## Ge3N8Si2Sn [Pm], +1.5% uniaxial strain parallel to [100]
PBE+D3(BJ) results
calculated Eg: 1.97 eV

## Sn2SSe3 [P-3m1], -1% uniaxial strain along [1-100]
PBE+D3(BJ) results
average lateral strain: 0.310 %

## BInPSb [R3m]
PBEsol results
hole conductivity effective mass (directional harmonic mean): 0.126 mₑ

## In2BAs3 [P3m1]
PBEsol results
volume: 23.2 Å^3/atom

## γ-titanium monoaluminide
PET-OMAD-S (machine-learned potential) results
formation energy: -0.41 eV atom⁻¹
expt.: formation enthalpy -72.7 kJ/mol

## CdCl2-type CoCl2 [R-3m], +0.8% uniaxial strain along [11-20]
rVV10 results
unit cell dimension c: 17.02 angstrom
density: 3.443 g/cc
avg. NN distance rNN: 2.449 angstrom
shortest Cl–neighbor distance in the first coordination shell: 2.449 angstrom
maximum first-shell Cl–neighbour separation r_max: 2.461 angstrom
average lateral strain: -0.251 %
expt.: unstrained CoCl2 (CdCl2 type, R-3m): c = 17.43 Å, density 3.356 g/cm³

## AuScTe2 [P-3m1]
PBEsol results
volume: 24.8 Å^3/atom

## C2MoSi [P-4m2], +3% (001) biaxial strain
AM05 results
electronic DOS in a window of about ±0.2 eV centered on the Fermi energy: 0.644 states/eV per atom
Fermi-surface average of vF: 4.018 10⁵ m/s
mean in-plane stress σ∥ (positive = tensile): 7.905 GPa

## niobium(III) nitride (NbN) [Fm-3m], pressurized to 2.5 GPa
PBE results
volume: 10.7 Å^3/atom
expt.: NbN (Fm-3m) at ambient pressure: volume 10.52 Å³/atom (diffraction)

## Co2Ge3Ni2Si [Pm], -0.8% (001) biaxial strain
PBEsol results
volume: 12.5 Å^3/atom

## tungsten molybdenum sulfide WMoS4 [P-6m2]
rev-vdW-DF2 results
volume: 18.1 Å^3/atom

## indium gallium zinc oxide (InGaZnO4) [R3m]
BLYP results
hole conductivity effective mass (directional harmonic mean): 0.935 mₑ

## calcium lead hafnium oxide CaPbHf2O6 [P4/mmm]
SevenNet-0 (machine-learned potential) results
bulk modulus B: 167 GPa

## In2Ga2AsSb3 [R3m]
PBE results
formation energy: -0.13 eV atom⁻¹

## zinc-blende ZnS [F-43m]
PBE results
a: 5.448 angstrom
density: 4.003 g/cc
avg. NN distance rNN: 2.359 angstrom
expt.: a = 5.42 Å (zinc blende, 300 K), density 4.088 g/cm³ (cubic, single crystal, 298 K)

## strontium hafnium lead oxide Sr2HfPbO6 [P4/m]
r2SCAN results
hole conductivity effective mass (directional harmonic mean): 1.349 mₑ

## HfLaNO2 [Imma]
r2SCAN results
formation energy: -3.06 eV atom⁻¹

## GeO8Si2Zr [I-4m2]
PBE results
remark: without LO-TO splitting
highest phonon wavenumber at q = 0 (without LO–TO splitting): 1016 cm-1

## Ni-Cu-Al compound NiCuAl2 [P2/m], ε_biax = +1% in the (001) plane, all other strains zero
EAM (force field) results
remark: doubtful: it relaxed to a cell whose proportions differ from the given one's by over 8%
E(ε) − E(0): 1.849 meV per atom
mean in-plane stress σ∥ (positive = tensile): 2.094 GPa

## titanium aluminum oxide TiAl3O6 [R3]
PBE results
volume: 9.3 Å^3/atom

## LiS [P63/mmc]
BLYP results
average electron effective mass: 0.49 mₑ

## RhPt2 [P-3m1]
r²SCAN+rVV10 results
calculated Eg: 0.00 eV

## α-germanium(II) telluride, ε_biax = -1.5% in the (11-20) plane, all other strains zero
PBEsol results
E(ε) − E(0): 4.538 meV per atom
mean in-plane stress σ∥ (positive = tensile): -1.833 GPa

## YNi2P2 [I4/mmm]
r2SCAN results
electronic DOS in a window of about ±0.2 eV centered on the Fermi energy: 0.283 states/eV per atom